Q: What does SCAN give for K4NiPdS4 (C2/m)?
A: The theoretical band gap is 1.16 eV.

Q: What does optB86b-vdW give for L12-ordered Cu3Ag?
A: The mean atomic volume is 13.1 Å^3/atom.

Task: estimate the PET-OMat-S (machine-learned potential) result for monoclinic CsHAs2MoO9 (P2_1/c) (remark: without LO-TO splitting).
Answer: highest Γ-point phonon frequency 2671 cm⁻¹

Q: What does r2SCAN meta-GGA give for cubic SnTe2 (tin ditelluride) (Fd-3m)?
A: The ρ_calc is 6.148 g/cm^3, the nearest-neighbor distance averaged over all atoms is 2.967 Å, the cell length a is 11.73 Å and the average Te-site bond length (3 nearest neighbors) is 2.967 Å.

Q: What does r²SCAN+rVV10 give for triclinic C4H8N2O2Se (P-1) (uniaxial [010] strain of -3%)?
A: The direction-averaged hole mass mh (harmonic mean) is 3.338 m_0.

Task: estimate the DFT-LDA result for trigonal CSe2 (carbon diselenide) (P-3m1) (remark: doubtful: it includes the strain energy of another functional's geometry).
Answer: E_form 1.34 eV atom⁻¹

In experiments on BaSnO3 (Pm-3m), the volume is 13.87 Å³/atom (diffraction).
Task: estimate the HSE06 hybrid DFT result for BaSnO3 (R-3).
Answer: mean atomic volume 16.1 Å^3/atom

Task: estimate the HSE06 hybrid DFT result for half-Heusler YNiSb ((001) biaxial strain, ε = +0.8%).
Answer: theoretical band gap 0.41 eV

Task: estimate the HSE06 hybrid DFT result for rhombohedral SmAg2Zn (R-3m).
Answer: theoretical band gap 0.00 eV

Q: What does HISS give for cubic Pt7Al (Fm-3m)?
A: The bulk elastic modulus is 269 GPa.

Q: What does rev-vdW-DF2+SOC give for tetragonal U2Ni2In (P4/mbm)?
A: The theoretical band gap is 0.00 eV.

Task: estimate the r2SCAN meta-GGA result for hexagonal ordered AlSb0.5As0.5 (P-6m2).
Answer: average DOS within approximately ±0.4 eV of the Fermi level 0.294 states/eV per atom